* L10 MnPt: r2SCANh atomic volume 14.9 Å³ per atom; vs experiment: volume = 14.66 Å³/atom (diffraction)
* orthorhombic perovskite AgNbO₃ in #57: DFT (r2SCAN) enthalpy of formation -2.09 eV atom⁻¹
* hcp Tc in #194: BEEF-vdW atomic volume 14.5 Å³ per atom; vs experiment: volume = 14.30 Å³/atom (diffraction)
* rock-salt SnTe in Fm-3m: BEEF-vdW atomic volume 34.1 Å³ per atom; vs experiment: volume = 31.11 Å³/atom (diffraction)
* KGaSnSe₄ in #23: hybrid DFT (HSE06) computed bandgap 2.84 eV; vs experiment: KGaSnSe4 (β, monoclinic): band gap = 1.73 eV (composition K0.996Ga1.038Sn0.963Se4)
* Ba₃ZnSb₂O₉ in #194: HSEsol (remark: of the electrons alone, at long wavelengths) refractive index n 1.95, optical birefringence 0.0289
* magnetoplumbite-type BaFe₁₂O₁₉: DFT (r2SCAN) μ_spin(Fe) 3.82 Bohr magnetons, μ_spin(O) 0.42 Bohr magnetons; vs experiment: ordered moment = 4.27 μB (single crystal, for Fe, 4 K, single-crystal neutron diffraction)
* high-temperature GeS₂: HSEsol enthalpy of formation -0.40 eV atom⁻¹; vs experiment: formation enthalpy = -125 kJ/mol (at 298 K, by fluorine bomb calorimetry)
* KF in Fm-3m: rev-vdW-DF2 (remark: without LO-TO splitting) highest phonon wavenumber at q = 0 (without LO–TO splitting) 189 cm^-1; vs experiment: highest zone-centre phonon = 185.8 cm⁻¹
* BaCu2GeS4 in P3121: MS2 atomic volume 21.5 Å³ per atom; vs experiment: BaCu2GeS4 (P31): volume = 21.65 Å³/atom (diffraction)
* Re₂O₇ in #19: r2SCAN0 atomic volume 14.6 Å³ per atom; vs experiment: volume = 14.38 Å³/atom (diffraction)
* α-SnS in Pnma: OFR2 atomic volume 24.1 Å³ per atom; vs experiment: volume = 24.31 Å³/atom (diffraction)
* zinc-blende BP in F-43m: revTPSS atomic volume 11.6 Å³ per atom; vs experiment: volume = 11.77 Å³/atom (diffraction)
* hcp Y in #194: r2SCAN+D4 v_L 4.26 km s⁻¹, shear wave velocity 2.55 km s⁻¹, T_Debye 261 K; vs experiment: longitudinal speed of sound = 4.3 km/s, transverse speed of sound = 2420 m/s (α), Debye temperature = 258 K (α, 0 K, from elastic constants)
* monoclinic Ag₃VO₄: MS2 cell parameter a 9.863 Å, b 5.035 Å, unit cell dimension c 10.143 Å, beta 115.30 deg; vs experiment: a = 10.188, b = 4.975, c = 10.201 Å (single crystal, 153 K, single-crystal X-ray diffraction, on the paper's own axes)
* AlTi₄N₃ in #194: rVV10 enthalpy of formation -1.50 eV atom⁻¹
* Y₂Mo₄O₁₅ in #14: r2SCAN0 atomic volume 15.7 Å³ per atom; vs experiment: volume = 15.79 Å³/atom (293 K, diffraction)
* calcite-type VBO₃ in #167: DFT-LDA cell parameter a 4.558 Å, unit cell dimension c 14.166 Å; vs experiment: a = 4.573, c = 14.32 Å (diffraction)
* B1 LaN: PBE0 cell parameter a 5.290 Å; vs experiment: a = 5.27 Å (diffraction)
* CaBi₂ in #63: vdW-DF-cx atomic volume 30.0 Å³ per atom; vs experiment: volume = 30.82 Å³/atom (diffraction)
* alpha-BiB₃O₆ in #5: optB88-vdW elastic stiffness constant C33 124 GPa, elastic stiffness constant C44 18.0 GPa, elastic stiffness constant C66 70.6 GPa
* B2 TlCl, geometry optimized at the r²SCAN+rVV10 level: QSGW with the vertex computed E_g^dir 3.91 eV; vs experiment: smallest direct gap = 3.42 eV
* spinel ZnMn₂O₄: HSE06+D3 (remark: the highest of several in any direction) LO phonon frequency at Γ 752 cm^-1
* rock-salt RbCl in #225: r2SCAN+rVV10, Reuss's bound at 300 K compression modulus 16 GPa; vs experiment: bulk modulus = 15.6 GPa (rocksalt, 293 K)
* orthorhombic LaFeO3 in Pnma: r2SCAN0 computed E_g^dir 5.11 eV
* hcp Dy in P63/mmc: BLYP isotropic modulus of rigidity 22.6 GPa, polycrystalline Young's modulus E 56.7 GPa, isotropic Poisson's ratio 0.255, elastic stiffness constant C11 64.8 GPa, elastic stiffness constant C12 19.4 GPa, elastic stiffness constant C13 26.2 GPa; vs experiment: shear modulus = 25.4 GPa (hcp), Young's modulus = 63.2 GPa (hcp), Poisson's ratio = 0.238 (hcp), C11 = 74.3 GPa (single crystal, 300 K), C12 = 26.16 GPa (hexagonal, single crystal, 298 K), C13 = 21.8 GPa (hexagonal, single crystal, 298 K)
* ZnAl₂O₄ spinel: DFT (r2SCAN) (remark: the highest polar mode's) TO phonon frequency at Γ 657 cm^-1
* thio-LISICON Li₄GeS₄: AM05 cell parameter a 14.104 Å, b 7.753 Å, unit cell dimension c 6.140 Å; vs experiment: a = 14.034, b = 7.755, c = 6.15 Å (diffraction, on the paper's own axes)
* zircon-type LuVO4 in I41/amd, on the r2SCAN structure: hybrid DFT (HSE06) computed bandgap 4.48 eV; vs experiment: optical gap = 3.76 eV (at an unstated temperature, by optical absorption, on a single crystal)
* Hg₃AsS₄Cl in #186: DFT (PBEsol) atomic volume 23.9 Å³ per atom
* Lu₂O₃ in #206: DFT (PBEsol) cell parameter a 10.315 Å; vs experiment: a = 10.391 Å
* rock-salt SrTe in Fm-3m: B3LYP enthalpy of formation -2.06 eV atom⁻¹